{"compound": "TiFeCoPt", "space_group": "P4mm", "system": "+3% uniaxial strain along [110]", "method": "PET-OMat-S (machine-learned potential)", "V/N [Å³ per atom]": 14}
{"compound": "β-BiI", "space_group": "C2/m", "observed": "volume = 39.78 Å³/atom (diffraction)", "method": "DFT (LDA)", "V/N [Å³ per atom]": 38}
{"compound": "W3MoS2Se6", "space_group": "Pm", "system": "+1.5% uniaxial strain along [010]", "method": "GFN1-xTB (tight binding)", "V/N [Å³ per atom]": 19}
{"compound": "hexagonal Ru3Rh", "space_group": "P-6m2", "system": "(0001)-plane biaxial strain: -0.5%", "method": "PET-MAD-S 1.6 (machine-learned potential)", "V/N [Å³ per atom]": 13}
{"compound": "rhombohedral NbWAl10", "space_group": "R-3", "system": "uniaxial strain ∥ [0001]: -2%", "method": "DFT-PBEsol", "V/N [Å³ per atom]": 15}
{"compound": "trigonal TaNbCN", "space_group": "P3m1", "method": "DFT-r2SCAN", "V/N [Å³ per atom]": 14}
{"compound": "rhombohedral ordered Sc0.4In0.4Ga0.2N", "space_group": "R3m", "method": "DFT-PBEsol", "V/N [Å³ per atom]": 11}
{"compound": "Sn2CSe6", "space_group": "C222", "system": "at 3 GPa", "method": "PET-OMAD-S (machine-learned potential)", "V/N [Å³ per atom]": 30}
{"compound": "hexagonal Ba2H3NO6", "space_group": "P-62m", "system": "(0001)-plane biaxial strain: +3.6%", "observed": "unstrained Ba2H3NO6 (P-62m): volume = 13.09 Å³/atom (150 K, diffraction)", "method": "WC", "V/N [Å³ per atom]": 13}
{"compound": "cubic magnesium telluride", "space_group": "F-43m", "observed": "MgTe (P63mc): volume = 32.42 Å³/atom (diffraction)", "method": "WC", "V/N [Å³ per atom]": 33}
{"compound": "cubic ordered Ga0.75In0.25N", "space_group": "Pm-3m", "method": "DFT (LDA)", "V/N [Å³ per atom]": 10}
{"compound": "BaB6", "space_group": "Pm-3m", "system": "+3% biaxial strain in the (111) plane", "observed": "unstrained BaB6 (Pm-3m): volume = 11.11 Å³/atom (diffraction)", "method": "DFT-PBEsol", "V/N [Å³ per atom]": 11}
{"compound": "Pb3SeTe2", "space_group": "P-3m1", "system": "at 3 GPa", "method": "PET-OMat-S (machine-learned potential)", "V/N [Å³ per atom]": 31}
{"compound": "orthorhombic BaPbHfZrO6", "space_group": "Pmmm", "method": "PET-OMat-S (machine-learned potential)", "V/N [Å³ per atom]": 15}
{"compound": "cubic magnesium orthosilicate", "space_group": "Fd-3m", "observed": "volume = 9.36 Å³/atom (diffraction)", "method": "DFT-PBEsol", "V/N [Å³ per atom]": 9}
{"compound": "orthorhombic ordered PbZr0.5Ti0.5O3", "space_group": "Amm2", "method": "SevenNet-l3i5 (machine-learned potential)", "V/N [Å³ per atom]": 14}